First-principles data

## monoclinic TlBi(AsO4)2 [No. 5]
HSE06 results
calculated E_gap: 3.16 eV

## hexagonal Pd2HfAl [No. 194], ISPIN = 1
r2SCAN results
calculated E_gap: 0.00 eV
experiment: Pd2HfAl (L2_1, Fm-3m): band gap = 0 eV (a metal, no gap)

## tetragonal HfPd2Au [No. 139]
PBE results
calculated E_gap: 0.00 eV

## TaRhSb [Pnma]
PBEsol results
calculated E_gap: 0.00 eV

## ScOI [R-3m]
r2SCAN+rVV10 results
calculated E_gap: 1.49 eV

## tetragonal BaAl2Si2 [No. 139]
PBEsol results
calculated E_gap: 0.00 eV

## hexagonal LaCd3P3 [No. 194]
r2SCAN+rVV10 results
calculated E_gap: 0.80 eV
experiment: band gap = 0.73 eV (hexagonal ScAl3C3-type, powder, diffuse reflectance)

## monoclinic ThZrIr2Sb2 [No. 11]
HSE06 results
calculated E_gap: 0.00 eV

## monoclinic rubidium aluminum molybdate [No. 12]
DD-r2SCANH with spin-orbit coupling results
calculated E_gap: 7.36 eV

## rhombohedral PbMg(BO3)2 [No. 148]
HSE06+D3 results
calculated E_gap: 3.94 eV

## NiPdO4 [P2/m]
HSE06 results
calculated E_gap: 0.61 eV

## RaPt [P63/mmc]
r2SCAN results
calculated E_gap: 0.00 eV

## SrCaBe4As4 [P4/mmm]
HSE06 results
calculated E_gap: 1.27 eV

## tetragonal Cs2(HF2)I [No. 127]
r2SCAN+rVV10 results
calculated E_gap: 4.49 eV

## PbZnVO4(OH) [Pnma]
HSE06 results
calculated E_gap: 4.12 eV

## tetragonal KTaN2 [No. 129]
r2SCAN+rVV10 results
calculated E_gap: 0.42 eV
experiment: KTaN2 (Pbca): band gap = 2.5 eV (powder, diffuse reflectance)

## Bi2AcO4I [P4/mmm]
r2SCAN+D4 results
calculated E_gap: 1.55 eV

## MgIrPt2 [P4/mmm]
r2SCAN results
calculated E_gap: 0.00 eV

## monoclinic AgCuZnCl4 [No. 7]
HSE06 results
calculated E_gap: 3.11 eV

## cubic ZrCu2Zn [No. 225]
r2SCAN+rVV10 results
calculated E_gap: 0.00 eV

## triclinic Er4Cu(C2O4)2(HPO3)4(OH)·7H2O [No. 1]
HSE06 results
remark: 4f levels left out
calculated E_gap: 3.79 eV

## Ba3CaNd8Pd4O20 [Pnc2]
r2SCAN results
remark: 4f levels left out
calculated E_gap: 2.68 eV

## tetragonal PuNi2Si2 [No. 139]
r2SCAN results
calculated E_gap: 0.00 eV

## CdI2-type MgI2 [P-3m1]
DD-RSH-CAM with spin-orbit coupling results
calculated E_gap: 5.09 eV